DFT results

Crystal  Space group  System  Method  Result  experiment
orthorhombic TiTaSi4  F222, #22  neutral Ti antisite on the Ta site (Ti_Ta), 36-atom supercell  DFT-PBE  density of states within about 0.4 eV of the Fermi level 0.285 states/eV per atom  -
AlAs  -  thin film exposing the (110) face, thickness t ≈ 14 Å  PBE0@PBE  computed band gap 2.14 eV  -
Ta2WSi6  C222  (001) surface, 19.6 Å film  PET-OMat-S (machine-learned potential)  surface energy 1.90 J/m2  -
monoclinic NaBiZr2O6  C2/m, #12  -  DFT-PBE  computed band gap 3.29 eV  -
monoclinic TaNbO5  P2_1/m, #11  neutral vacancy on the Ta sublattice (V_Ta), 28-atom supercell  DFT-PBE  net spin moment of the cell 5 μB; largest spin moment on one atom 0.835 μB  -
4H-SiC  P63mc  (10-10) surface, 5.3 Å film, hydrogen-capped  DFT (LDA)  ionization energy 5.07 eV  -
monoclinic ordered RuGe0.5Si0.5  P2_1, #4  (100) surface plane, 9.6 Å thick film  DFT-PBE  work function 4.58 eV  -
Nb2Mo4IrPt  Pm  neutral Mo-on-Nb antisite (site 2 of 2), 32-atom cell, from the pure elements  DFT-r2SCAN  formation energy 0.55 eV  -
orthorhombic ordered In0.5Ga0.5P  Pmn2_1, #31  -  PET-OMat-S+D3(BJ) (machine-learned potential)  formation energy -0.28 eV/atom  -
orthorhombic Ta2NbC3  Immm, #71  (001) surface plane, 18.9 Å thick film  DFT-PBEsol  work function 4.26 eV  -
monoclinic ordered Ge0.5Si0.5O2  P2_1, #4  (001) surface plane, 21.1 Å thick film  DFT-PBEsol  ionization energy 8.08 eV  -
tetragonal MgF2  -  (001) surface plane, 13.7 Å thick film  DFT-PBE  computed band gap 6.09 eV  bulk MgF2 (P42/mnm): band gap 12.4 eV (reflectance)
trigonal GeSiCSn  P3m1, #156  -  DFT-PBEsol  lattice constant a 3.687 Å; lattice constant c 18.68 Å  -
orthorhombic Si6C5Ge  Pmm2, #25  In replacing Si (In_Si) (site 3 of 4), substitution level 1/24  DFT-PBEsol  density of states within about 0.4 eV of the Fermi level 0.058 states/eV per atom  -
rhombohedral ordered Ga0.25Al0.75P0.75As0.25  R3m, #160  (11-20) surface plane, 5.8 Å thick film  DFT (LDA)  computed smallest direct gap 0.323 eV  -
cubic YPtBi  F-43m, #216  (110) surface plane, 11.9 Å thick film  DFT-PBEsol  computed band gap 0.00 eV  -
monoclinic ordered Cd0.8Hg0.2Te0.2Se0.8  Cm, #8  -  Stillinger-Weber (force field)  transverse speed of sound in a polycrystal 2.018 km/s; elastic Debye temperature 218.1 K  -
orthorhombic Cd3SeTe2  Imm2, #44  (010) surface plane, 13.5 Å thick film  DFT (LDA)  ionization energy 5.45 eV  -
triclinic LiCuPO4  P-1, #2  -  mBJ  computed gap between filled and empty levels 2.780 eV  -
trigonal In2AlP3  P-3m1, #164  (10-10) surface plane, 13.2 Å thick film  DFT-PBEsol  work function 4.55 eV  -
2H-WTe2  P6_3/mmc, #194  2D sheet, 2-layer  DFT (LDA)  electron affinity 3.88 eV  -
trigonal ordered GaSe0.25S0.75  P3m1, #156  neutral vacancy on the S sublattice (V_S) (site 2 of 3), 32-atom supercell at -0.8% (0001) epitaxial strain  PBE0@PBE  computed widest gap near the Fermi level 1.541 eV; computed gap between filled and empty levels 1.541 eV  -
monoclinic ScInAlBP4  Cm, #8  -  DFT-PBEsol  mean distance from In to its 4 nearest neighbours 2.608 Å; mean distance from Sc to its 4 nearest neighbours 2.565 Å  -
monoclinic ordered Al0.25Ga0.75N  Cm, #8  (010) surface plane, 4.7 Å thick film  DFT (LDA)  computed smallest direct gap 1.490 eV  Al0.25Ga0.75N (alloy, P63mc): band gap 3.95 eV (film, 106 nm, 300 K, spectroscopic ellipsometry)